Calculated properties

With r2SCAN+D3(BJ), we obtain for tetrafluorosilane (I4/mmm) (2 GPa) (remark: doubtful) a cell volume per atom of 9.7 A^3/atom. In experiments on SiF4 (I-43m) at ambient pressure, the volume is 15.83 Å³/atom (diffraction).
With DFT (PBEsol), we obtain for CuPt-ordered Al₀.₅Ga₀.₅As a cell volume per atom of 22.8 A^3/atom.
With MACE-MPA-0 (machine-learned potential), we obtain for TiHfLaKO₆ (F4̄3m) a cell volume per atom of 13.0 A^3/atom.
Calculations on rhombohedral BiAlO3 (R3c) with PET-OMat-S (machine-learned potential) yield a cell volume per atom of 11.4 A^3/atom.
With PBE+U, we obtain for MoCoSr₄O₈ (Cmmm) a cell volume per atom of 14.3 A^3/atom.
With PET-OMat-S (machine-learned potential), we obtain for Ga3AlN4 (Pm) (-1% biaxial strain in the (001) plane) a cell volume per atom of 11.3 A^3/atom.
Calculations on gallium(III) nitride (uniaxially strained by +1% along [0001]) with DFT (PBEsol) yield a cell volume per atom of 11.4 A^3/atom. Experimentally, unstrained GaN (P63mc) has a volume of 11.52 Å³/atom (diffraction).
Calculations on TiTaS₂Se₂ (P6̄m2) with PBE+D3(BJ) yield a cell volume per atom of 19.9 A^3/atom.
With MACE-MPA-0 (machine-learned potential), we obtain for SrEuSeTe (R3m) (uniaxially strained by -1.5% along [0001]) a cell volume per atom of 32.9 A^3/atom.
With DFT (PBEsol), we obtain for Al₃YLa₂O₉ (Cmmm) (3 GPa) a cell volume per atom of 10.3 A^3/atom.
Calculations on B20 iron monosilicide (8 GPa) with PET-OMAD-S (machine-learned potential) yield a cell volume per atom of 10.3 A^3/atom.
With PET-MAD-S 1.6 (machine-learned potential), we obtain for ZnBiF6 (R-3) (remark: doubtful: it relaxed to a cell whose proportions differ from the given one's by over 8%) a cell volume per atom of 14.6 A^3/atom.
With DFT (PBE), we obtain for Fe₁₂LaB₆ (R3̄m) a cell volume per atom of 10.5 A^3/atom.
Calculations on Nb2Ru4CuAl3 (Amm2) (+0.8% biaxial strain in the (010) plane) with DFT (PBEsol) yield a cell volume per atom of 14.2 A^3/atom.
With rev-vdW-DF2, we obtain for ordered SnS₀.₇₅Se₀.₂₅ (Imm2) (uniaxially strained by -1% along [100]) a cell volume per atom of 24.7 A^3/atom.
With rev-vdW-DF2, we obtain for AlSb2BiTe5 (P3m1) a cell volume per atom of 31.4 A^3/atom.
With CHGNet 0.3.0 (machine-learned potential), we obtain for NbCd (Pmma) a cell volume per atom of 19.3 A^3/atom.
With DFT-LDA, we obtain for YSc2Ga2N5 (Imm2) a cell volume per atom of 11.0 A^3/atom.
Calculations on W₃Ta (Cmmm) with DFT (PBEsol) yield a cell volume per atom of 16.1 A^3/atom.
With MACE-MPA-0 (machine-learned potential), we obtain for rock-salt hafnium monocarbide (10 GPa) a cell volume per atom of 12.2 A^3/atom.
Calculations on Zn₃O₂Te (Imm2) with DFT (PBE) yield a cell volume per atom of 16.6 A^3/atom.
Calculations on alpha-tin (Fd3̄m) with DFT (r2SCAN) yield a cell volume per atom of 35.4 A^3/atom. In experiments on it, the volume is 34.19 Å³/atom (diffraction).
With PET-MAD-S 1.6 (machine-learned potential), we obtain for LaAlSe3 (R-3c) a cell volume per atom of 23.9 A^3/atom.
Calculations on AlB₃N₃P (P3m1) with GFN1-xTB (tight binding) yield a cell volume per atom of 8.6 A^3/atom.
Calculations on 10H-silicon carbide (P3m1) (15 GPa) with PET-MAD-S 1.6 (machine-learned potential) yield a cell volume per atom of 9.7 A^3/atom. Experiment gives SiC (P3m1) at ambient pressure a volume of 10.34 Å³/atom (diffraction).
With r2SCAN+rVV10, we obtain for L12 NbRu3 (Pm-3m) a cell volume per atom of 14.5 A^3/atom.
Calculations on AlB3N4 (R3m) (at 1.5 GPa) with MACE-MPA-0 (machine-learned potential) yield a cell volume per atom of 7.1 A^3/atom.
With DFT (PBE), we obtain for ordered Ge₀.₅Sn₀.₅O₂ (P2₁/c) a cell volume per atom of 11.1 A^3/atom.
Calculations on TaSi₄C₅ (P3m1) (biaxially strained by -1.5% in the (0001) plane) with DFT (r2SCAN) yield a cell volume per atom of 10.9 A^3/atom.
Calculations on NbWS3Te (Pm) (-0.5% biaxial strain in the (001) plane) with PBE+D3(BJ) yield a cell volume per atom of 19.3 A^3/atom.
Calculations on NaSn2 (Fd-3m) with PBE+D3(BJ) yield a cell volume per atom of 28.7 A^3/atom. In the lab, NaSn2 (C2/m) shows a volume of 28.91 Å³/atom (150 K, diffraction).
With DFT (PBEsol), we obtain for Zn₂CdMgS₄ (P3m1) (uniaxially strained by -3% along [0001]) a cell volume per atom of 21.5 A^3/atom.